Computed values

Compound	Symmetry	Functional	Remark	Mean atomic volume [Å³/atom]	measured
Cu	-	r2SCAN+D3(BJ)-ATM	-	11	volume 11.58 Å³/atom (diffraction)
Sc₃Al₂GaN₆	C2/m, monoclinic	DFT-PBE	-	10	-
Cs₄SnPbCl₁₂	P4/mmm, tetragonal	DFT-PBEsol	-	31	-
Li₂GeS₃	Cc, monoclinic	DFT-PBE	-	21	-
MoReS₄	Cm, monoclinic	vdW-DF-cx	-	17	-
ordered Ga₀.₅Al₀.₅N	R3m, rhombohedral	CHGNet 0.3.0 (machine-learned potential)	-	11	-
GaP	-	DFT-PBE	-	21	volume 20.24 Å³/atom (diffraction)
ordered In₀.₄Al₀.₆P	Imm2, orthorhombic	DFT-PBEsol	-	22	-
beta-cristobalite SiO₂	I-42d, tetragonal	rigid-ion Morse (force field)	doubtful	17	SiO2 (P3121): volume 12.58 Å³/atom (diffraction)
Cu2ZnSnSSe3	P1	rev-vdW-DF2	-	23	-
HfZr₂S₆	P-3m1, trigonal	DFT-PBEsol	-	18	-
MgCd₂Zn₃O₆	Cm, monoclinic	PET-OMat-S (machine-learned potential)	-	14	-